How well do first-principles methods describe SrNi5As3 (Cmcm)?

### Band gap
| source | value | notes |
|---|---|---|
| expt. | 0 eV | a metal, no gap |
| DFT (PBE) | 0.00 eV | calculated |
| r2SCAN meta-GGA | 0.00 eV | calculated |

### Debye temperature
| source | value | notes |
|---|---|---|
| expt. | 338 K | from the low-temperature heat capacity, on a single crystal |
| r2SCAN meta-GGA | 372 K | calculated |